Calculated properties

Within PBE, ScAlB4 in Pmmm is found to have an average volume per atom of 9.2 A^3/atom. Within PET-MAD-S 1.6 (machine-learned potential), Ba2SrP2O8 in R-3m is found to have an average volume per atom of 14.1 A^3/atom. Within MACE-MPA-0 (machine-learned potential), alpha-Ga2O3 in R-3c (+1.6% biaxial strain in the (0001) plane) is found to have an average volume per atom of 10.2 A^3/atom. In experiments on unstrained Ga2O3 (C2/m), the volume is 10.44 Å³/atom (273 K, diffraction). Within PBEsol, HfZr2TaSi4 in Pmmm is found to have an average volume per atom of 16.8 A^3/atom. MgCdZnSe3 in P3m1 was studied in MACE-MPA-0+D3(BJ) (machine-learned potential), where its average volume per atom equals 25.9 A^3/atom. Ni3Sn in Fm-3m was studied in PBE, where its average volume per atom equals 13.3 A^3/atom. Experimentally, Ni3Sn (Fm-3m) has a volume of 13.37 Å³/atom (diffraction). Y4P2S3 in P-6m2 was studied in r²SCAN, where its average volume per atom equals 24.9 A^3/atom. CO2 in I-42d was studied in PBEsol, where its average volume per atom equals 7.6 A^3/atom. In the lab, CO2 (Pa-3) shows a volume of 14.82 Å³/atom (150 K, diffraction).